First-principles data

Crystal, Space group, Case, Method, Result, measured
InAl2N3, I-4m2, -3% biaxial strain in the (001) plane, GGA-PBEsol, min. optical phonon freq. at Γ (imag. as negative) 146.2 cm-1; isotropic average of the lattice thermal conductivity tensor at 300 K 102.1 W/mK; κ_lat ⊥ c at 300 K 127.7 W/mK; mean κ_lat of the monoisotopic crystal at T = 300 K 102.8 W/mK, -
CdPd, P-6m2, -, GGA-PBE, density of electronic states g(E) within roughly 0.2 eV on either side of the Fermi level 0.416 states/eV per atom; average Fermi velocity 7.760 10⁵ m/s; orientationally averaged unscreened plasma frequency 6.447 eV; ab-plane unscreened plasma frequency 6.158 eV; Drude plasma frequency for light polarized along c 6.990 eV; (ρλ)_avg over directions 10.39 10⁻¹⁶ Ω m², -
RhIn₃, #221, -, GGA-PBEsol, formation energy from the elements 0.0 eV atom⁻¹, -
beryllium telluride, #216, (001)-plane biaxial strain: +1.5%, GGA-PBEsol, optical anisotropy Δn (n_e − n_o) -0.034, -
NiAgCu2, P4/mmm, -, r²SCAN, average volume per atom 13 Å^3/atom, -
B19 MoPt, -, (010)-plane biaxial strain: +0.75%, GGA-PBEsol, λ 0.518; conduction-electron mean free path at 300 K 5.467 nm, -
AgCuPt, #216, -, PET-OMat-S (machine-learned potential), polycrystalline P-wave velocity 3.511 km/s; polycrystalline transverse sound velocity 1.334 km/s; θ_D from the mean sound velocity 175.1 K, -
WTiC, #119, -, GGA-PBEsol, average volume per atom 13 Å^3/atom, -
Al3BP4, P-43m, -, HSE06, calculated E_g 1.9 eV, -
Ti2AlC MAX phase, P63/mmc, -, r²SCAN, "e-ph resistivity at 300 K (I ∥ ab) 8.395 micro-ohm cm; ρ_c (phonon-limited, 300 K) 32.37 micro-ohm cm; λ 0.162; conduction-electron mean free path at 300 K 15.68 nm", "resistivity 39 μΩ cm (300 K), resistivity 36 μΩ cm (211 MAX phase, 300 K)"
ZrNbN, P3m1, -, r²SCAN, (ρλ)_avg over directions 25.95 10⁻¹⁶ Ω m²; resistivity–mean free path product in the basal plane 28.95 10⁻¹⁶ Ω m²; product of resistivity and electron mean free path along the c direction 21.48 10⁻¹⁶ Ω m²; isotropic Poisson ratio (VRH) 0.283; polycrystalline P-wave velocity 6.936 km/s; polycrystalline transverse sound velocity 3.816 km/s, -
zinc-blende cadmium sulfide, #216, -, SCAN, average volume per atom 25 Å^3/atom, volume 24.81 Å³/atom (diffraction)
LaAl₂Ge₂, #164, -, GGA-PBE, density of electronic states g(E) within roughly 0.2 eV on either side of the Fermi level 0.371 states/eV per atom, -
Y₂ScInN₄, #166, -, GGA-PBEsol, average volume per atom 13 Å^3/atom, -
rock-salt yttrium monosulfide, #225, 1.5 GPa, r²SCAN, density of electronic states g(E) within roughly 0.2 eV on either side of the Fermi level 0.431 states/eV per atom; average Fermi velocity 9.161 10⁵ m/s, -
ZrCo₂Si₂, #69, -, r²SCAN, calculated E_g 0.0 eV, -
nickel monoaluminide, #166, -, GGA-PBEsol, resistivity–mean free path product in the basal plane 11.22 10⁻¹⁶ Ω m²; product of resistivity and electron mean free path along the c direction 6.671 10⁻¹⁶ Ω m², -
RuIrGeTi, #99, -, r²SCAN, resistivity–mean free path product in the basal plane 9.548 10⁻¹⁶ Ω m²; product of resistivity and electron mean free path along the c direction 37.58 10⁻¹⁶ Ω m², -
2H-SnS2, P-3m1, -0.5% biaxial strain in the (0001) plane, PBE+D3, calculated lowest direct band-gap energy E_dir 1.874 eV, "unstrained SnS2 (CdI2 type (C6), P-3m1): smallest direct gap 2.88 eV (direct transition, optical absorption)"
AlB2N3, I-4m2, -, GLLB-SC, conduction-band effective mass 0.45 m0, -
TiRhAl₂, #123, -, GGA-PBEsol, elastic stiffness constant C13 120.7 GPa; elastic stiffness constant C33 215.9 GPa; elastic stiffness constant C44 111.3 GPa; orientationally averaged unscreened plasma frequency 4.803 eV; ab-plane unscreened plasma frequency 5.180 eV; Drude plasma frequency for light polarized along c 3.943 eV, -
MAX-phase Ti₂CGe, -, 12 GPa, GGA-PBEsol, average volume per atom 12 Å^3/atom, -
FeAsS, P21/c, -, GGA-PBEsol, average volume per atom 14 Å^3/atom, volume 14.62 Å³/atom (diffraction)
C54-titanium disilicide, -, (001)-plane biaxial strain: +2%, BLYP, average volume per atom 16 Å^3/atom, unstrained TiSi2 (Fddd): volume 14.14 Å³/atom (diffraction)